Computed values

Crystal  Symmetry  Case  Method  Result  expt.
ordered Cd0.25Zn0.75O  Pmn21, no. 31  -  the study of doping limits (r²SCAN, against HSE06's band edges)  VBM-referenced Fermi energy at the hole-doping limit 0.15 eV; E_C − E_F at the n-type doping limit -1.73 eV  -
La3OY  Pm-3m, no. 221  -  r²SCAN+rVV10  rigidity modulus 31 GPa; Young modulus 77 GPa  -
Au3KSn3  Pmmn, no. 59  -  DFT (r2SCAN)  average volume per atom 24.3 Å³ per atom  volume 23.64 Å³/atom (293 K, diffraction)
ordered Mg0.5Zn0.5Se  P-4m2, no. 115  -  r²SCAN+rVV10  average volume per atom 24.2 Å³ per atom  -
Ce3LiS6  Cmc21, no. 36  (1 3 1) facet  r²SCAN+rVV10  surface energy 0.73 J/m²  -
MgSnTeO6  P-31c  -  DFT (r2SCAN)  rigidity modulus 68 GPa; Young modulus 173 GPa  -
CaIn2Sb2  P63/mmc, no. 194  -  r²SCAN+rVV10  rigidity modulus 25 GPa; Young modulus 63 GPa  -
Hg3ZnTe4  I-42m  (110) surface  DFT (r2SCAN)  surface energy 0.19 J/m²  -
AgIn3Sb2Te2  P-4m2, no. 115  -  hybrid DFT (HSE06)  magnetic moment per atom 0.00 Bohr magnetons per atom  -
Ca3Mg2Ni13  R-3m  -  DFT (r2SCAN)  enthalpy of formation -0.13 eV/atom  -
CdZn3Se4  P-43m  interstitial Br  DFT (r2SCAN)  ΔV_rel(Br_i) 30.2 Å³; net cell magnetic moment change ΔM for one added Br atom 1 μ_B  -
Cs3IO5  P4/nmm, no. 129  -  DFT (r2SCAN)  bulk elastic modulus 29 GPa  -
stannite CuZn2InS4  I-42m  Na on In's site  the study of a defect (r²SCAN, against HSE06's band edges, with one trapped carrier's self-interaction removed)  energy of formation of the defect with the Fermi energy at the gap centre, in the growth limit that favours it 1.66 eV  -
O4RuTa  Cmmm, no. 65  -  DFT (r2SCAN)  rigidity modulus 85 GPa; Young modulus 229 GPa  -
Zn2SiSe4  I-4  neutral Zn vacancy  DFT (r2SCAN)  change in total cell magnetization due to one vacancy 2 μ_B  -
β-GeS2  -  indium substituting for germanium (In_Ge)  the study of a defect in DD-RSH-CAM (with r²SCAN+rVV10's lattice and size correction)  DD-RSH-CAM donor transition level below the conduction band minimum 3.24 eV; defect acceptor level above the VBM (DD-RSH-CAM) 1.37 eV; deepest defect level from the nearest band edge (DD-RSH-CAM) 1.37 eV  -